Simulation summary

According to PBEsol, BAlPBi in R3m, rhombohedral (at 4 gigapascals) has a cell parameter a of 3.167 Å, a c-axis length of 24.82 Å, a ρ of 6.421 g/cm3, a mean NN distance of 2.183 Å and an avg. 1NN shell distance (Bi site) of 2.478 Å.
According to r²SCAN, stannite Cu2HgGeS4 in I-42m (+2% biaxial strain in the (001) plane) has a cell parameter a of 5.619 Å, a c-axis length of 10.21 Å, a ρ of 5.444 g/cm3, a mean NN distance of 2.314 Å, a shortest Ge nearest-neighbour distance of 2.258 Å and a longest Ge–X distance (X = first-shell neighbor) of 2.258 Å. In experiments on unstrained Cu2HgGeS4 (low-temperature tetragonal, I-42m), the density is 5.5339 g/cm³ (calculated from X-ray cell). In experiments on unstrained Cu2HgGeS4 (I-42m), a = 5.49 Å.
According to PBEsol, In2AlNSb2 in I-4m2, tetragonal ((001) biaxial strain, ε = -1%) has a cell parameter a of 4.081 Å, a c-axis length of 18.26 Å, a ρ of 5.617 g/cm3, a mean NN distance of 2.443 Å, a shortest Al nearest-neighbour distance of 2.613 Å and a longest Al–X distance (X = first-shell neighbor) of 2.613 Å.
At the PBE level, lanthanum lutetium oxide in Pnma, orthorhombic shows a cell parameter a of 6.008 Å, a unit-cell parameter b of 8.399 Å, a c-axis length of 5.824 Å, a ρ of 8.180 g/cm3, a mean NN distance of 2.240 Å and a shortest Lu nearest-neighbour distance of 2.198 Å.
According to PBE, Pr3Fe3Ga4Al4 in Immm, orthorhombic has a cell parameter a of 4.343 Å, a unit-cell parameter b of 9.403 Å and a c-axis length of 12.91 Å.
At the PBEsol level, zirconium thallium carbide in P63/mmc, hexagonal ((11-20) biaxial strain, ε = +1.5%) shows a cell parameter a of 3.372 Å, a c-axis length of 15.09 Å, a ρ of 9.014 g/cm3, a mean NN distance of 2.512 Å, a shortest C nearest-neighbour distance of 2.284 Å and a longest C–X distance (X = first-shell neighbor) of 2.308 Å. In experiments on unstrained Zr2TlC (Cr2AlC type (H-phase), P63/mmc), a = 3.36, c = 14.79 Å. In experiments on unstrained Zr2TlC (M2AX (211 MAX phase), P63/mmc), the density is 9.17 g/cm³ (theoretical density from lattice parameters).
According to PBE, In4Ga4Se6TeS in Amm2, orthorhombic has a cell parameter a of 6.427 Å, a unit-cell parameter b of 11.59 Å, a c-axis length of 11.61 Å, a ρ of 5.268 g/cm3 and a mean NN distance of 2.634 Å.
At the PBEsol level, ScGaInAlO6 in Cm, monoclinic shows a cell parameter a of 12.81 Å, a unit-cell parameter b of 3.171 Å, a c-axis length of 5.945 Å, a ρ of 4.953 g/cm3, a mean NN distance of 1.866 Å and a conventional unit cell angle β of 102.0 degrees.
According to PBEsol, Li2TaNbO6 in R-3 (+4.5% biaxial strain in the (0001) plane) has a cell parameter a of 5.399 Å, a c-axis length of 13.31 Å, a ρ of 5.690 g/cm3, a mean NN distance of 2.024 Å, a shortest Nb nearest-neighbour distance of 1.994 Å and a longest Nb–X distance (X = first-shell neighbor) of 1.994 Å.
At the PBE+U level, Eu3VB7 in Cmcm shows a cell parameter a of 3.455 Å, a unit-cell parameter b of 16.77 Å and a c-axis length of 9.751 Å.
According to PBE+D3(BJ), ordered Hg3P0.5As0.5 in P-6m2, hexagonal (at 1 gigapascals) has a cell parameter a of 5.968 Å, a c-axis length of 5.661 Å, a ρ of 12.45 g/cm3, a mean NN distance of 2.964 Å, a shortest As nearest-neighbour distance of 2.984 Å and a longest As–X distance (X = first-shell neighbor) of 3.308 Å.
At the PBEsol level, MoNiSi4 in R-3m, rhombohedral (at 2.5 gigapascals) shows a cell parameter a of 3.673 Å, a c-axis length of 21.60 Å, a ρ of 5.270 g/cm3, a mean NN distance of 2.324 Å and a mean distance d_avg of the 8 nearest atoms from the Mo site of 2.545 Å.